## IrGe in No. 62
r2SCAN results
formation energy: -0.35 eV/atom
measured: formation enthalpy -66.2 kJ/mol (by direct synthesis calorimetry)

## Pb3Sn2HgTe6 in No. 12
MACE-MPA-0 (machine-learned potential) results
formation energy: -0.32 eV/atom

## Hf2CuC in No. 194
r2SCAN+SOC results
formation energy: -0.51 eV/atom

## Hg2SnGeP4 in I-4
r2SCAN results
formation energy: -0.01 eV/atom

## K6O2Se in No. 162
HSE06 results
formation energy: -1.03 eV/atom

## AuAg4In in No. 156
HSE06 results
formation energy: 0.01 eV/atom

## Hf2MoSi6 in No. 21
AM05 results
formation energy: -0.63 eV/atom

## SrPdSb in P63/mmc
PBEsol+SOC results
remark: doubtful: it includes the strain energy of another functional's geometry
formation energy: -0.88 eV/atom

## TiAuAl in No. 189
PBEsol results
formation energy: -0.48 eV/atom

## ordered Sn0.375Si0.125Ge0.5 in No. 38
r2SCAN results
formation energy: 0.10 eV/atom

## BeZnSnSiAs4 in No. 82
r2SCAN-L results
formation energy: -0.21 eV/atom

## Zr2PdSi2 in No. 71
LDA results
remark: doubtful: it includes the strain energy of another functional's geometry
formation energy: -1.00 eV/atom

## ZrRhPdAg in Pmmm
PBEsol results
formation energy: -0.59 eV/atom

## SiGeO4 in I41/a
r2SCAN+rVV10 results
remark: doubtful: it includes the strain energy of another functional's geometry
formation energy: -2.28 eV/atom

## double perovskite Sr2AlTaO6 in Fm-3m
r2SCAN+rVV10 results
formation energy: -3.44 eV/atom

## La2ZnO2 in No. 139
SevenNet-l3i5 (machine-learned potential) results
formation energy: -2.30 eV/atom

## ordered CaSe0.25Te0.75 in No. 65
PET-OMat-S (machine-learned potential) results
formation energy: -1.73 eV/atom

## LaZnCd in No. 194
r2SCAN results
formation energy: -0.37 eV/atom

## SrAuSi in No. 187
LDA results
formation energy: -0.70 eV/atom

## ZrW2Mo2C5 in P3m1
r2SCAN results
formation energy: -0.18 eV/atom

## MgCd2BeS4 in Pm
r2SCAN results
formation energy: -1.06 eV/atom

## KInSe in No. 63
HSE06 results
formation energy: -0.58 eV/atom

## MgAl2O4 (magnesium aluminate) in No. 63
LDA results
remark: doubtful: it includes the strain energy of another functional's geometry
formation energy: -3.19 eV/atom
measured: MgAl2O4 (spinel, Fd-3m): formation enthalpy -553 kcal/mol, or -3.43 eV/atom (298 K)

## AgHgPSe4 in No. 7
PET-OMAD-S+D3(BJ) (machine-learned potential) results
formation energy: -0.09 eV/atom

## Mg3PtGa3Ge2 in P-62m
HSE06 results
formation energy: -0.41 eV/atom

## Pb4HgSe2Te3 in No. 160
MACE-MPA-0 (machine-learned potential) results
formation energy: -0.38 eV/atom

## VO2 in P63mc
RPA@PBEsol results
remark: doubtful: it includes the strain energy of another functional's geometry
formation energy: -2.22 eV/atom
measured: V2O4 (P21/c): formation enthalpy -344 kcal/mol (298 K)

## Cu2ZnSnS2TeSe in No. 8
rev-vdW-DF2 results
remark: doubtful: it includes the strain energy of another functional's geometry
formation energy: -0.39 eV/atom

## Na2CdPbS2Se2 in No. 42
HSE06 results
formation energy: -0.71 eV/atom

## CuAu2Zn in No. 119
HSE06 results
formation energy: -0.17 eV/atom

## SrNiSnN in P4/nmm
r2SCAN results
formation energy: -0.46 eV/atom

## KSbTe2 in P4mm
BEEF-vdW results
formation energy: -0.43 eV/atom